DFT results

GaAlP2 (P-4m2) | AM05 | mean atomic volume: 20.6 Å³/atom
rhombohedral Hf3SSe5 (R3, #146), +1% biaxial strain parallel to (0001) | SCAN | hole eff. mass (directional harmonic avg.): 0.606 m0
rock-salt scandium monosulfide (Fm-3m, #225) | PW91 | mean atomic volume: 17.8 Å³/atom; vs measured: volume = 17.23 Å³/atom (diffraction)
cubic zirconia (Fm-3m, #225) | GW (G₀W₀@LDA) | theoretical bandgap: 4.98 eV; vs measured: band gap = 5.8 eV (cubic fluorite, indirect)